First-principles data

orthorhombic zinc metastannate in Pnc2, no. 30, (010)-oriented surface, film thickness 15.6 Å
functional: HISS
calculated VBM–CBM gap: 3.41 eV
lab value: bulk ZnSnO3 (R-3): optical gap = 3.7 eV (at an unstated temperature, by optical absorption)

tetragonal AgAl in P4/mmm, no. 123, (100)-oriented surface, film thickness 7.1 Å
functional: GGA-PBEsol
vacuum work function: 3.94 eV

A15 Nb3Ge in Pm-3n, Mg substituting for Nb, 16.7% Mg
functional: mBEEF
D(E) averaged from about 0.4 eV below to about 0.4 eV above E<sub>F</sub>: 0.685 states/eV per atom

orthorhombic CaInClBr<sub>2</sub> in Cmcm, no. 63
functional: SOGGA
remark: doubtful: it includes the strain energy of another functional's geometry
formation energy from the elements: -1.60 eV atom⁻¹

trigonal NiZn<sub>2</sub>Al<sub>6</sub> in P31m, no. 157, neutral vacant Zn site (VZn), supercell size: 27 atoms, reference: pure elements
functional: HSE06
remark: doubtful: it includes the strain energy of another functional's geometry
E<sub>f</sub>: 1.03 eV

AlB<sub>2</sub>N<sub>3</sub>, O incorporated on the N sublattice (ON) in a sheet, 16.7% O doping
functional: HSE06
remark: doubtful
electron affinity: 2.55 eV

orthorhombic La<sub>2</sub>PdCu<sub>3</sub>Al<sub>4</sub> in C222, no. 21, Ag incorporated on the Cu sublattice (AgCu) (4-fold site), 1/9 substitution
functional: GGA-PBEsol
D(E) averaged from about 0.4 eV below to about 0.4 eV above E<sub>F</sub>: 0.661 states/eV per atom

tetragonal Ta<sub>3</sub>Mo<sub>4</sub>Cr in P4/mmm, no. 123, (110)-oriented surface, film thickness 11.1 Å
functional: r²SCAN
mean distance to the closest neighbouring atom: 2.649 Å
geometric slab thickness excluding atomic radii: 9.082 Å
shortest interatomic distance: 2.410 Å

VRu, (110) film, thickness ≈ 8 Å, Mn substituted for the outermost Ru
functional: GGA-PBEsol
remark: doubtful
mean distance to the closest neighbouring atom: 2.416 Å
thickness between the outermost atoms: 6.218 Å
first-neighbor distance from a substitutional site to the film's host atoms: 2.278 Å

D022 VPt3 in I4/mmm, Fe substituting for V, 1 in 9
functional: GGA-PBEsol
D(E) averaged from about 0.4 eV below to about 0.4 eV above E<sub>F</sub>: 0.981 states/eV per atom
DOS spin polarization near E<sub>F</sub>: 7.64 %
net magnetic moment of the simulation cell (spin only): 6.212 μB
highest spin magnetic moment among all atomic sites: 3.178 μB

Hf2TaSSe5, sheet
functional: BEEF-vdW
vacuum work function: 5.16 eV

Ta6TiC7 in R-3m
functional: MACE-MPA-0 (machine-learned potential)
C<sub>44</sub>: 239.0 GPa
Poisson's ratio from the Hill-averaged bulk and shear moduli: 0.252